Computed values

Calculations on GeSc₂STe₃ (R3m) (-0.5% biaxial strain in the (0001) plane) with r2SCAN+rVV10 yield a mean atomic volume of 26.0 Å³ per atom. With HSE06, we obtain for Cu₂NiSi (I4/mmm) an enthalpy of formation of -0.17 eV atom⁻¹. Calculations on AlGa₅InAs₇ (R3m) with r2SCAN yield a frequency of the lowest Γ-point optical mode (negative values denote imaginary frequencies) of 32.75 cm^-1. With HSE06, we obtain for HgTlAlSeTe3 (P1) a calculated bandgap energy of 1.16 eV. With PBEsol, we obtain for BiRh₄Zr₄Sb₃ (P4̄3m) an optical anisotropy Δn (ne − no) of 0.000. Calculations on V4Te7Se (P3m1) with PBEsol+DMFT (remark: doubtful: the cells may differ in a second way, such as a distortion that only some of them made, so their differences needn't come from the stated change) yield a quasiparticle mass enhancement factor m*/mb of 2.439. With PBEsol, we obtain for IrRbS₂ (R3̄m) a frequency of the lowest Γ-point optical mode (negative values denote imaginary frequencies) of 79.30 cm^-1, a lattice thermal conductivity at 300 K, averaged over x, y and z of 11.12 W/m-K, a κL perpendicular to c at 300 K of 14.97 W/m-K, a κph ∥ c at 300 K of 3.429 W/m-K and an average lattice thermal conductivity of the isotopically pure crystal at 300 K of 11.38 W/m-K. With HSE06, we obtain for BaCaF2Br2 (P4mm) (on the lattice of BaSrF2Br2) a calculated Eg^dir of 5.762 eV. With r2SCAN, we obtain for Ga6P2As3Sb (P-4m2) (on the lattice of In6P2As3Sb) a calculated bandgap energy of 0.00 eV. With HSE06+D3, we obtain for ordered GaTe₀.₅S₀.₅ (P6₃mc) (+0.8% biaxial strain in the (0001) plane) a calculated Eg^dir of 1.499 eV, a ΔE vs. the undeformed cell of 1.418 meV per atom and a direction-averaged in-plane stress σip (positive for tension) of 0.809 GPa. With BEEF-vdW, we obtain for LiYPdPb (F-43m) (remark: doubtful: the gap is so narrow that the bands may be crossed or inverted) a calculated bandgap energy of 0.12 eV. Experimentally, TiSe (P63/mmc) has a volume of 17.06 Å³/atom (diffraction). With PBEsol, we obtain for titanium monoselenide (P6̄m2) a mean atomic volume of 16.5 Å³ per atom.